Crystal	Space group	Method	Result	observed
orthorhombic GeSiTaZr	Pmm2	PET-OMAD-S (machine-learned potential)	shear modulus (Hill average) 54.48 GPa; Young's modulus (Hill average) 144.6 GPa	-
Nb4VC2N3	P-6m2	PET-MAD-S 1.6 (machine-learned potential)	shear modulus (Hill average) 178.2 GPa; Young's modulus (Hill average) 432.3 GPa; elastic constant C11 485.6 GPa; elastic constant C12 115.9 GPa; elastic constant C13 101.5 GPa; elastic constant C33 666.0 GPa	-
KI	Fm-3m	DFT-PBEsol	shear modulus (Hill average) 6.16 GPa; Young's modulus (Hill average) 15.83 GPa; elastic constant C11 29.80 GPa; elastic constant C12 3.49 GPa; elastic constant C44 3.50 GPa	shear modulus 5.96 GPa, Young's modulus 15.34 GPa (NaCl structure, polycrystal, 298 K, Voigt-Reuss-Hill average of single-crystal constants, from single-crystal elastic constants), C11 27.6 GPa (295 K), C12 4.5 GPa (295 K), C44 3.7 GPa (295 K)
In3GaN4	Amm2	PET-OMat-S (machine-learned potential)	shear modulus (Hill average) 63.62 GPa; Young's modulus (Hill average) 163.4 GPa; Poisson's ratio (Hill average) 0.284; Vickers hardness (empirical estimate) 9.606 GPa; longitudinal speed of sound in a polycrystal 5.693 km/s; transverse speed of sound in a polycrystal 3.124 km/s	-